Simulation summary

BiSe2 in C2/m | r2SCAN+rVV10 | mean atomic volume 28.6 Å3/atom
RbK2Au3As2 in R-3m | r2SCAN+rVV10 | mean atomic volume 27.3 Å3/atom
Cr$_3$Ni$_2$Rh$_6$ in P$\bar{1}$, No. 2 | DFT (r2SCAN) | mean atomic volume 13.1 Å3/atom
Li4PuO4 in C2/m | r2SCAN+U | mean atomic volume 11.8 Å3/atom
Ba2CdS2I2 in I4/mmm | r2SCAN+rVV10 | mean atomic volume 32.9 Å3/atom
Ba3Au9Sn2 in Immm | DFT (r2SCAN) | mean atomic volume 24.6 Å3/atom
Mg$_3$In$_4$Ga in I4/mmm, No. 139 | DFT (r2SCAN) | mean atomic volume 22.5 Å3/atom
Mg$_2$Cu$_3$Si in R$\bar{3}$m, No. 166 | DFT (r2SCAN) | mean atomic volume 14.0 Å3/atom
Zn$_2$GeAs$_4$ in Pnma, No. 62 | DFT (r2SCAN) | mean atomic volume 21.7 Å3/atom
NaSCN in Pnma, No. 62 | DFT (r2SCAN) | mean atomic volume 18.8 Å3/atom; vs lab value: volume 19.36 Å³/atom (diffraction)
Sc2PtP in Amm2 | DFT (r2SCAN) | mean atomic volume 18.1 Å3/atom
Mg2NiIr in P4/mmm | DFT (r2SCAN) | mean atomic volume 14.3 Å3/atom